DFT results

KRb3Li4Te4 (Pmm2); evGW0@r2SCAN; theoretical band gap 3.87 eV
triclinic C16H12N8Se2 (P-1, #2); r2SCAN+D3(BJ) (remark: doubtful); hole mass (harmonic mean over directions) 4.036 m_e
cubic perovskite NbBaO3 (Pm-3m, #221), under 6 GPa pressure; PET-MAD-S 1.6 (machine-learned potential); volume 13.4 Å³ per atom [measured: NbBaO3 (Pm-3m) at ambient pressure: volume = 13.18 Å³/atom (diffraction)]
tetragonal La5As4Bi (I4/mmm, #139); revTPSS; energy of formation -1.47 eV per atom